Calculated properties

compound  symmetry  case  experiment  theory  volume per atom [A^3/atom]
AuLa2LiO2Se2  No. 115  -  -  DFT-r2SCAN  19.4
Fe3PdPt2  No. 123  -  -  DFT-PBEsol  13.4
HfCrAg  P4/nmm  -  -  BLYP  17.7
CSnTiZr  No. 187  -  -  BEEF-vdW  16.7
In2Se4Zn  No. 227  -  In2Se4Zn (I-4): volume = 26.60 Å³/atom (diffraction)  r2SCAN+D3(BJ)-ATM  24.6
GeS  No. 156  -  GeS (Pnma): volume = 20.54 Å³/atom (diffraction)  r2SCAN+rVV10  23.6
Br2CdO2Sn2  No. 12  -  -  r2SCAN+rVV10  22.4
Au2CuIn4  No. 166  -  -  TM  21.3
ZrTi2O6  Cm  -  -  DFT-PBEsol  11.4
CuHfIr  No. 63  -0.8% biaxial strain in the (010) plane  -  DFT-r2SCAN  16.0
Br2CY2  No. 166  -  -  r2SCAN+D3(BJ)  23.6
Cd2GaNaS2Se2  No. 42  -  -  DFT-r2SCAN  25.9
γ-CuTi  No. 129  +1.2% biaxial strain in the (100) plane  unstrained CuTi (P4/nmm): volume = 14.22 Å³/atom (diffraction)  GAM  15.0
CuO2Rb5Te  No. 123  -  -  SevenNet-l3i5 (machine-learned potential)  33.7
Cu3Ti  No. 221  -  -  SevenNet-0 (machine-learned potential)  12.6
HSY  No. 194  +1% biaxial strain in the (11-20) plane  -  SCAN+rVV10  15.2